formula & symmetry & system & method & remark & highest zone-center phonon frequency [cm⁻¹] & experiment \\
\hline
Zn5S3SeTe & R3m & +3% biaxial strain in the (10-10) plane & Stillinger-Weber (force field) & without LO-TO splitting & 432 & - \\
SrO2 & Cmcm & +2% biaxial strain in the (001) plane & GGA-PBEsol & without LO-TO splitting & 880 & unstrained SrO2 (I4/mmm): highest zone-centre phonon = 865 cm⁻¹ (powder, Raman) \\
Bi4P2Se3 & P-3m1, no. 164 & - & rVV10 & without LO-TO splitting & 241 & - \\
strontium magnesium copper germanide SrMgCu2Ge2 & P-3m1, no. 164 & - & PET-OMAD-S (machine-learned potential) & without LO-TO splitting & 263 & - \\
lanthanum silver tin germanide LaAg2SnGe & I4mm, no. 107 & - & PET-OMat-S (machine-learned potential) & without LO-TO splitting & 211 & - \\
barium magnesium copper phosphide BaMgCu2P2 & P-3m1, no. 164 & - & r²SCAN & without LO-TO splitting & 270 & - \\
intermetallic Fe3NiCo2 & Cmmm, no. 65 & - & PET-OMat-S (machine-learned potential) & without LO-TO splitting & 273 & - \\
W3MoS3Se5 & P3m1 & -2% biaxial strain in the (0001) plane & PET-OMAD-S+D3(BJ) (machine-learned potential) & without LO-TO splitting & 429 & - \\
ZrW2Mo5 & I4/mmm & - & r²SCAN & without LO-TO splitting & 267 & - \\
Sc3AsS2Se4 & Cm & +1.5% uniaxial strain along [010] & rVV10 & without LO-TO splitting & 302 & - \\
tungstenite (WS2) & P63/mmc, no. 194 & +1.5% uniaxial strain along [11-20] & r²SCAN+D3(BJ) & without LO-TO splitting & 441 & unstrained WS2 (P63/mmc): highest zone-centre phonon = 438.3 cm⁻¹ (powder, 300 K, infrared reflectance) \\
SnGe & P3m1 & - & AM05 & without LO-TO splitting & 248 & - \\
Al3BP2As2 & Pmm2, no. 25 & - & r²SCAN & without LO-TO splitting & 610 & - \\
intermetallic Ti5W & P-1, no. 2 & - & GGA-PBEsol & without LO-TO splitting & 241 & - \\
intermetallic MgScCu4 & F-43m, no. 216 & -1% uniaxial strain along [111] & HSE & without LO-TO splitting & 286 & - \\
intermetallic Sc2Co3Ga & R-3m, no. 166 & +1% uniaxial strain along [1-100], other dimensions held & r²SCAN & without LO-TO splitting & 337 & - \\